First-principles data

With DFT (PBE), we obtain for rock-salt scandium nitride (space group Fm-3m, no. 225) a bulk elastic modulus of 200 GPa. Measurements on ScN (Fm-3m) find a bulk modulus of 221 GPa (powder, synchrotron XRD in a diamond anvil cell to 53.9 GPa).